Task: estimate the rev-vdW-DF2 result for W$_{2}$S$_{3}$Te [Imm2, no. 44].
Answer: V/N 20.4 Å³/atom

Task: estimate the LDA result for In$_{2}$SeS [R3m, no. 160] (-1.5% [0001] uniaxial strain).
Answer: V/N 25.9 Å³/atom

Q: What does LDA give for NbOS [Cmmm, no. 65] (at a pressure of 3 GPa)?
A: The V/N is 14.7 Å³/atom.

Task: estimate the PBE result for AuNiSn$_{2}$ [R3, no. 146].
Answer: V/N 20.5 Å³/atom

Task: estimate the rev-vdW-DF2 result for SnPSe3 [C2/m].
Answer: V/N 28.3 Å³/atom
In experiments on SnPSe3 (P21/c), the volume is 25.23 Å³/atom (diffraction).

Task: estimate the MS2 result for MoTaW$_{2}$ [P4/mmm, no. 123].
Answer: V/N 15.9 Å³/atom

Q: What does PET-OMat-S (machine-learned potential) give for CdZnSe$_{2}$ [P6$_{3}$mc, no. 186] (-3% isotropic strain within the (0001) plane)?
A: The V/N is 25.6 Å³/atom.

Q: What does PET-OMat-S (machine-learned potential) give for Ga$_{8}$P$_{7}$As [F-43m, no. 216] (+2.25% isotropic strain within the (111) plane)?
A: The V/N is 22.0 Å³/atom.

Q: What does WC give for Sc3SnC [Pm-3m]?
A: The V/N is 18.0 Å³/atom.

Task: estimate the LDA result for InBNAs [P3m1, no. 156].
Answer: V/N 14.5 Å³/atom

Q: What does PET-OMat-S (machine-learned potential) give for rutile titanium(IV) oxide?
A: The V/N is 10.7 Å³/atom.
As measured, TiO2 (P42/mnm) has a volume of 10.41 Å³/atom (diffraction).

Task: estimate the MACE-MPA-0 (machine-learned potential) result for orthorhombic lanthanum orthotantalate.
Answer: V/N 14.1 Å³/atom
In the lab, LaTaO4 (Cmc21) shows a volume of 13.70 Å³/atom (diffraction).

Task: estimate the PBE+D3(BJ) result for NbSn$_{3}$Te$_{8}$ [P-6m2, no. 187].
Answer: V/N 28.9 Å³/atom

Task: estimate the rev-vdW-DF2 result for WGeSiO$_{6}$ [P2, no. 3] (+0.8% isotropic strain within the (010) plane).
Answer: V/N 17.0 Å³/atom

Task: estimate the PET-MAD-S 1.6+D3(BJ) (machine-learned potential) result for AuScCl$_{4}$ [C2/m, no. 12].
Answer: V/N 24.9 Å³/atom

Q: What does WC give for hcp Ru [P63/mmc]?
A: The V/N is 13.5 Å³/atom.
In the lab, Ru (P63/mmc) shows a volume of 13.57 Å³/atom (diffraction).